{"compound": "FeCoPtNi", "space_group": "Pmmm, No. 47", "experimental value": "Fe0.25Co0.25Ni0.25Pt0.25 (alloy, Fm-3m): saturation moment per atom 1.464 μB (magnetization isotherm at 50 K)", "method": "DFT (LDA)", "total magnetic moment per atom [μB per atom]": 1.36}
{"compound": "SrBiCuSe3", "space_group": "Cmcm, No. 63", "method": "hybrid DFT (HSE06)", "computed smallest valence-to-conduction band gap at the same k-point [eV]": 2.085}
{"compound": "rock-salt CaSe", "space_group": "Fm-3m", "system": "+3.38% shear strain between [001] and [110]", "experimental value": "unstrained CaSe (Fm-3m): smallest direct gap 4.9 eV", "method": "B3PW91", "computed smallest valence-to-conduction band gap at the same k-point [eV]": 4.366}
{"compound": "W2S3Te", "space_group": "P3m1, No. 156", "method": "PBE+D3(BJ)", "atomic volume [Å³/atom]": 18.9}
{"compound": "Nd2BiO2", "space_group": "I4/mmm, No. 139", "system": "-1% biaxial strain in the (001) plane", "method": "DFT-PBEsol", "total magnetic moment per atom [μB per atom]": 1.23}
{"compound": "chalcopyrite MgSiP2", "space_group": "I-42d, No. 122", "system": "-1.5% biaxial strain in the (001) plane", "experimental value": "unstrained MgSiP2 (chalcopyrite, I-42d): band gap 2.34 eV (UV-vis-NIR transmittance)", "method": "mBJ", "computed band gap [eV]": 2.31}
{"compound": "Al4TeSeS2", "space_group": "P3m1, No. 156", "method": "PBE+D3(BJ)", "volumetric mass density [g/cm³]": 3.232, "average nearest-neighbor distance ⟨d_NN⟩ [Å]": 2.438, "a-axis length [Å]": 3.723, "cell parameter along the c axis [Å]": 16.20, "average distance from the Al site to its 4 nearest neighbors [Å]": 2.472}
{"compound": "HfZr2NbO8", "space_group": "Pmm2, No. 25", "method": "PET-OMat-S (machine-learned potential)", "Hill-averaged shear modulus G_H [GPa]": 41.42, "Young's modulus (Voigt–Reuss–Hill average) [GPa]": 114.8}
{"compound": "SrZrN2", "space_group": "P4/nmm, No. 129", "system": "at 20 GPa", "method": "SevenNet-l3i5 (machine-learned potential)", "atomic volume [Å³/atom]": 15.0}
{"compound": "W2Mo2Te5SSe2", "space_group": "Cm, No. 8", "method": "rVV10", "directional harmonic mean hole mass ⟨1/m_h*⟩⁻¹ [mₑ]": 1.376}
{"compound": "Mg2GeSiO6", "space_group": "R3, No. 146", "system": "+2% biaxial strain in the (0001) plane", "method": "DFT-PBEsol", "remark": "doubtful", "elastic strain energy [meV/atom]": 11.01}
{"compound": "PdCd7", "space_group": "Pmm2, No. 25", "method": "PET-OMAD-S (machine-learned potential)", "atomic volume [Å³/atom]": 19.3}
{"compound": "In2ScAlN4", "space_group": "Cm, No. 8", "system": "+2% uniaxial strain along [100], other dimensions held", "method": "DFT-PBE", "elastic strain energy [meV/atom]": 3.808, "uniaxial normal stress (compression negative) [GPa]": 4.325}
{"compound": "ZnSnN2", "space_group": "R-3m", "system": "on the lattice of ZnGeN2", "method": "DFT (LDA)", "electron effective mass m* [mₑ]": 0.31}
{"compound": "Sr2ZrRuO6", "space_group": "I4/m, No. 87", "system": "-2% biaxial strain in the (001) plane", "method": "DFT-PBEsol", "total magnetic moment per atom [μB per atom]": 0.20}
{"compound": "AgAl", "space_group": "P-6m2, No. 187", "system": "+2.4% biaxial strain in the (0001) plane, other dimensions held", "method": "DFT-PBE", "lowest ω_opt(Γ) (< 0 if imaginary) [1/cm]": 119.5}
{"compound": "MnPtCo6", "space_group": "P4/mmm, No. 123", "method": "DFT-PBEsol", "remark": "not the ground state; doubtful", "electronic density of states near the Fermi level (within about 0.2 eV) [states/eV per atom]": 1.530, "spin polarisation near the Fermi level [%]": -22.62}
{"compound": "Ca2TeSe", "space_group": "P4mm, No. 99", "system": "P4mm order with 50% unlike pairs", "method": "hybrid DFT (HSE06)", "computed smallest valence-to-conduction band gap at the same k-point [eV]": 2.380}
{"compound": "TaNbCo4", "space_group": "F-43m, No. 216", "system": "-1.6% uniaxial strain along [001]", "method": "PET-OMat-S (machine-learned potential)", "elastic strain energy [meV/atom]": 2.629, "uniaxial normal stress (compression negative) [GPa]": -4.145}
{"compound": "HfZrTi2Se8", "space_group": "C222, No. 21", "system": "-2.25% biaxial strain in the (010) plane, other dimensions held", "method": "DFT (r2SCAN)", "elastic strain energy [meV/atom]": 17.86, "mean in-plane stress (negative in compression) [GPa]": -5.258}
{"compound": "LiMg2", "space_group": "P-62m, No. 189", "method": "DFT-PBEsol", "atomic volume [Å³/atom]": 21.3}
{"compound": "Zn4ZrP2Sb2", "space_group": "P4/mmm, No. 123", "system": "on the lattice of Zn4ZrP2As2", "method": "DFT-PBEsol", "electronic density of states near the Fermi level (within about 0.2 eV) [states/eV per atom]": 0.241}
{"compound": "TaWCo6", "space_group": "P-6m2", "system": "-2% uniaxial strain along [0001]", "method": "DFT-PBEsol", "a-axis length [Å]": 5.095, "cell parameter along the c axis [Å]": 3.985, "volumetric mass density [g/cm³]": 13.32, "average nearest-neighbor distance ⟨d_NN⟩ [Å]": 2.445, "smallest first-neighbour distance of tungsten [Å]": 2.507, "largest W–ligand distance in the first coordination shell [Å]": 2.549}
{"compound": "LiLu2ZnIn2", "space_group": "P-6m2", "method": "PET-OMat-S (machine-learned potential)", "atomic volume [Å³/atom]": 22.1}
{"compound": "K5CuSb2", "space_group": "R-3m, No. 166", "method": "DFT-PBEsol", "atomic volume [Å³/atom]": 34.9}
{"compound": "Cs2TlSbBr6", "space_group": "Fm-3m", "method": "HSE06@PBE", "computed smallest valence-to-conduction band gap at the same k-point [eV]": 1.693}
{"compound": "MgScInC", "space_group": "P-6m2", "method": "DFT (r2SCAN)", "volumetric mass density [g/cm³]": 4.320, "average nearest-neighbor distance ⟨d_NN⟩ [Å]": 2.504, "a-axis length [Å]": 3.382, "cell parameter along the c axis [Å]": 15.22, "average distance from the Sc site to its 3 nearest neighbors [Å]": 2.199}
{"compound": "HfZrWC", "space_group": "P-6m2, No. 187", "system": "-1% uniaxial strain along [0001]", "method": "DFT (r2SCAN)", "electronic density of states near the Fermi level (within about 0.2 eV) [states/eV per atom]": 0.792, "elastic strain energy [meV/atom]": 1.316, "uniaxial normal stress (compression negative) [GPa]": -2.534}
{"compound": "SnGe2Sb2S6", "space_group": "R3m, No. 160", "method": "MACE-MPA-0 (machine-learned potential)", "remark": "doubtful: it includes the strain energy of another functional's geometry", "ΔE_f [eV per atom]": -0.21}
{"compound": "TaMoCN", "space_group": "R3m, No. 160", "method": "LAK", "electronic density of states near the Fermi level (within about 0.2 eV) [states/eV per atom]": 0.346, "mean carrier speed at the Fermi energy [10⁵ m/s]": 5.727}
{"compound": "YNbO4", "space_group": "P-4m2, No. 115", "experimental value": "YNbO4 (C2/c): volume 12.22 Å³/atom (diffraction)", "method": "DFT (LDA)", "atomic volume [Å³/atom]": 11.0}
{"compound": "TiWSn4", "space_group": "Fdd2, No. 43", "system": "+4.5% biaxial strain in the (001) plane", "method": "DFT-PBE", "electronic density of states near the Fermi level (within about 0.4 eV) [states/eV per atom]": 0.619, "elastic strain energy [meV/atom]": 46.97, "mean in-plane stress (negative in compression) [GPa]": 6.826}